Calculated properties

In experiments on VNi3 (I4/mmm), the volume is 11.14 Å³/atom (diffraction). According to LAK, D022 VNi3 has a V/N of 11.3 Å³ per atom.

As measured, Tl2Cd2(SO4)3 (P213) has a C44 of 19.5 GPa (I (cubic), single crystal, Brillouin scattering). According to SCAN, Tl2Cd2(SO4)3 (thallium cadmium sulfate) in P2_13 has an elastic constant C33 of 76.4 GPa, an elastic constant C44 of 17.2 GPa and an elastic constant C66 of 17.2 GPa.

As measured, Fe3Pt (Pm-3m) has a volume of 12.97 Å³/atom (diffraction). At the r2SCAN+D4 level, L12 Fe3Pt shows a V/N of 13.0 Å³ per atom.

At the HSE06 level, trirutile cobalt tantalate (at the r²SCAN equilibrium geometry) (remark: on the structure from r²SCAN) shows an ε_inf of 4.84.

In experiments on MoO3 (Pnma), the band gap is 2.9 eV. According to RPBE, molybdite (molybdenum trioxide) (remark: it relaxed far from the starting structure) has a computed band gap of 2.30 eV.

In experiments on VMoO5 (P4/n), the ordered moment is 0.41 μB (for V, 2 K, neutron powder diffraction). At the B3LYP level, VMoO5 (vanadyl molybdate) in P4/n shows a V spin moment of 0.65 μB.

According to optB88-vdW, Fe2Ge3 in P-4c2 has a net magnetic moment μ of 0.00 Bohr magnetons per atom.

When CaTaO2N (alloy, Pnma) is measured, the band gap is 2.48 eV (diffuse reflectance). At the LC-ωPBE level, CaTaO2N (calcium tantalum oxynitride) in Pmc2_1 (at the r²SCAN equilibrium geometry) shows a computed band gap of 7.62 eV.

In the lab, TbInO3 (P63cm) shows a volume of 14.14 Å³/atom (273 K, diffraction). According to PBE, hexagonal terbium indate in P6_3cm has a V/N of 14.5 Å³ per atom.

At the RPBE level, 1T-ZrSe2 in P-3m1 (remark: it relaxed far from the starting structure; the highest polar mode's) shows a TO phonon frequency at Γ of 239 cm^-1.

At the r2SCAN+D3 level, K3Nb2AsSe11 in Cc shows an E_form of -0.86 eV atom⁻¹.

Experimentally, ZnSb (Pbca) has a formation enthalpy of -0.0987 eV/atom (298 K). According to r2SCAN, corrected for spin-orbit coupling, orthorhombic zinc monoantimonide has an E_form of -0.07 eV atom⁻¹.

When Ba2BiInS5 (Cmc21) is measured, the volume is 27.36 Å³/atom (293 K, diffraction). At the LDA level, Ba2BiInS5 in Cmc21 shows a V/N of 25.6 Å³ per atom.

When CuSe (P63/mmc) is measured, a = 3.94, c = 17.25 Å (covellite type (B18)). At the revTPSS level, klockmannite copper(II) selenide in P6_3/mmc shows an a-axis length of 3.980 angstrom and a lattice parameter c of 17.234 angstrom.

Measurements on NaV2O5 (Pmmn) find an electronic permittivity of 3.9 (single crystal, along c, 300 K, oscillator fit to infrared reflectivity). According to PBEsol+U, α′-NaV2O5 (at the r2SCAN+U geometry) (remark: on the structure from r²SCAN+U) has an ε_inf of 8.39.

Experimentally, CsSCN (Pnma) has a Debye temperature of 132 K (from elastic constants, from room-temperature ultrasonic elastic constants). According to PBE+D3, CsSCN in Pnma has a P-wave velocity of 2.47 km s⁻¹, a transverse sound speed cT of 1.18 km s⁻¹ and a θD of 126 K.

Experimentally, MnMoO4 (C2/m) has a formation enthalpy of -1190 kJ/mol (298 K, thermochemical tables). At the BEEF-vdW, with its ensemble's spread level, α-manganese molybdate shows an E_form of -1.94 eV atom⁻¹.

Measurements on MgCr2O4 (I41/amd) find an ordered moment of 1.94 μB (for Cr, neutron diffraction). At the HSE06 level, MgCr2O4 in Cmcm shows a Cr spin moment of 2.40 μB.

At the HSE06+D3 level, BaNd2ZnO5 in I4/mcm (remark: 4f levels left out) shows a computed band gap of 4.51 eV.

At the an optimally tuned hybrid with spin-orbit coupling level, Pd3P2S8 (palladium thiophosphate) in P-3m1 (r2SCAN+rVV10 optimized structure) shows a computed Eg (direct) of 3.38 eV.

Experimentally, BaFe12O19 (P63/mmc) has a saturation moment per atom of 0.613 μB. According to PBEsol, BaFe12O19 (barium hexaferrite) in P6_3/mmc has a net magnetic moment μ of 0.51 Bohr magnetons per atom.

When Ba6BiB3S12 (P21/c) is measured, the volume is 25.68 Å³/atom (293 K, diffraction). At the PBE level, Ba6BiB3S12 in P2_1/c shows a V/N of 26.4 Å³ per atom.

Experimentally, Fe3Al (Fm-3m) has a saturation moment per atom of 1.3 μB. At the optB88-vdW level, Fe3Al in Fm-3m shows a net magnetic moment μ of 1.47 Bohr magnetons per atom.

According to vdW-DF2, orthorhombic VIr has an E_form of -0.53 eV atom⁻¹.

As measured, Bi2Te3 (R-3m) has a static permittivity of 290 (in the basal plane). According to RPBE, rhombohedral bismuth telluride in R-3m (remark: it relaxed far from the starting structure) has a static relative permittivity of 55.9.

Experiment gives Gd (P63/mmc) a saturation moment per atom of 7.63 μB (hcp). At the vdW-DF3-opt2 level, hcp gadolinium in P6_3/mmc (remark: in its own antiferromagnetic order) shows a net magnetic moment μ of 0.00 Bohr magnetons per atom.

Experimentally, FeCO3 (R-3c) has a C33 of 125 GPa (by Brillouin spectroscopy), a C44 of 41 GPa (by Brillouin spectroscopy) and a C66 of 59 GPa (give or take 3, by Brillouin spectroscopy). According to r²SCAN, siderite (iron carbonate) in R-3c has an elastic constant C33 of 132 GPa, an elastic constant C44 of 39.7 GPa and an elastic constant C66 of 53.1 GPa.

Experimentally, CaSnO3 (Pnma) has a = 3.93 Å (perovskite, cubic or pseudocubic cell, on the paper's own axes). At the vdW-DF3-opt2 level, orthorhombic calcium stannate shows an a-axis length of 5.711 angstrom, a b-axis length of 7.914 angstrom and a lattice parameter c of 5.521 angstrom.

At the LAK level, V5Ge3 in I4/mcm shows a V spin moment of 1.53 μB.

According to r2SCAN0, C15 HoRh2 has an E_form of -0.95 eV atom⁻¹.

Experiment gives NiWO4 (P2/c) a volume of 10.65 Å³/atom (diffraction). According to MS2, NiWO4 (nickel tungstate) in P2/c has a V/N of 10.6 Å³ per atom.

Experiment gives BaNd2CuO5 (P4/mbm) a static permittivity of 17.6 (ceramic, microwave frequency). At the r2SCAN+U, with HSE06's ε∞ level, brown phase BaNd2CuO5 shows a static relative permittivity of 20.8.